Calculated properties

We ran PET-OMAD-S (machine-learned potential) on InGa₄P₄Sb (R3m) and found that its lowest optical phonon at the zone centre (negative if imaginary) is 29.51 cm⁻¹. When In₅AlP₄Sb₂ (P3m1) is calculated with PBEsol, the elastic constant C44 is 23.13 GPa, the Poisson's ratio (Hill average) is 0.298, the Vickers hardness (empirical estimate) is 4.087 GPa, the longitudinal speed of sound in a polycrystal is 4.380 km/s, the transverse speed of sound in a polycrystal is 2.350 km/s and the elastic Debye temperature is 259.3 K. When AgAl₇ (Fm3̄m) is calculated with EAM (force field) (remark: without LO-TO splitting), the highest zone-center phonon is 300 cm⁻¹. We ran r2SCAN on Ga₅AlN₃As₃ (P3m1) (under biaxial strain of -1.2% in the (0001) plane) and found that its volume is 16.2 Å³ per atom. We ran PBEsol on KHg₂Cl₅ (Immm) and found that its formation energy is -0.91 eV per atom. We ran HSE03+SOC on C₈H₉ClN₂O₃ (P1̄) and found that its calculated band gap is 4.09 eV. When Ta₅W₃ (Im3̄m) is calculated with r2SCAN (remark: without LO-TO splitting), the highest zone-center phonon is 196 cm⁻¹. We ran HSE12s on SrAu₂GeS₂Se₂ (P2₁2₁2) (P21212 atomic arrangement with 54% mixed pairs) (remark: doubtful: the cells may differ in a second way, such as a distortion that only some of them made, so their differences needn't come from the stated change) and found that its calculated band gap is 2.04 eV. When CoPtGeSi₃ (R3m) is calculated with HSE06, the elastic constant C33 is 209.5 GPa, the elastic constant C44 is 48.45 GPa, the Poisson's ratio (Hill average) is 0.374, the longitudinal speed of sound in a polycrystal is 5.431 km/s, the transverse speed of sound in a polycrystal is 2.436 km/s and the elastic Debye temperature is 335.3 K. When Cu2ZnSnS4 (Pmn21) (at 4 GPa) is calculated with r2SCAN, the volume is 18.9 Å³ per atom. In experiments on Cu2ZnSnS4 (I-4) at ambient pressure, the volume is 20.02 Å³/atom (293 K, diffraction). When MgCu2-type ZrFe₂ is calculated with AM05, the magnetic moment is 0.99 μB per atom. When it is measured, the saturation moment per atom is 1.153 μB (single crystal, 4.2 K, saturation magnetization). When Co₄Ga (I4/m) (under biaxial strain of -2.4% in the (001) plane) is calculated with r2SCAN, the density of states within about 0.2 eV of the Fermi level is 0.647 states/eV per atom, the spin polarisation near the Fermi level is -53.45 % and the largest spin moment on one atom is 1.755 μB. We ran HSE06 on Ge4RuP4 (P1) (-2.25% uniaxial strain along [100]) (remark: doubtful: the k-points may have missed a band edge, or a crossing of bands) and found that its calculated band gap is 1.83 eV. When Ag₂Sb₂MnSe₆ (C2/m) (cell parameters taken from Ag₂Sb₂MnS₆) is calculated with PBEsol+DMFT, the calculated band gap is 0.00 eV. We ran HSE06 on Cd₆Se₄TeS (C222) and found that its calculated smallest direct gap is 1.487 eV. We ran HSE06 on Cu₂MoCl₆ (R3̄) and found that its magnetic moment is 0.22 μB per atom. When TaCo₂ (Fd3̄m) (under biaxial strain of -1.5% in the (001) plane) is calculated with HISS, the magnetic moment is 0.94 μB per atom. When Ba₃SrGe₂O₆ (P3̄m1) is calculated with B1WC, the calculated band gap is 3.16 eV. When 3R-tantalum carbosulfide (R3̄m) (under biaxial strain of +3% in the (0001) plane) is calculated with r2SCAN+D3(BJ), the volume is 16.4 Å³ per atom. We ran TM on Nb₄Re (I4/m) (remark: doubtful: it includes the strain energy of another functional's geometry) and found that its formation energy is -0.16 eV per atom. We ran rigid-ion Morse (force field) on titanium orthosilicate (P2₁) and found that its volume is 18.4 Å³ per atom. We ran r2SCAN+D4 on SrCu₂O₂ (I4₁/amd) (remark: doubtful: the result may have an error that comes from the set-up or the analysis) and found that its electron effective mass is 0.53 electron masses. When Bi2AlS4Cl (C2/m) (at 1.5 GPa) is calculated with mBEEF, the electron effective mass is 0.43 electron masses. When Ti₂Fe₂Rh₂AlGa (P4̄m2) is calculated with r2SCAN, the bulk modulus is 215 GPa.